Computed values

β-Mg2Si, -2.25% uniaxial strain along [110] by CHGNet 0.3.0 (machine-learned potential) → volume 21 Å³/atom; vs expt.: unstrained Mg2Si (Fm-3m): volume 21.22 Å³/atom (diffraction)
AlB2-type YB2 (P6/mmm), -2.4% biaxial strain in the (0001) plane by MACE-MPA-0 (machine-learned potential) → volume 12 Å³/atom; vs expt.: unstrained YB2 (P6/mmm): volume 12.12 Å³/atom (diffraction)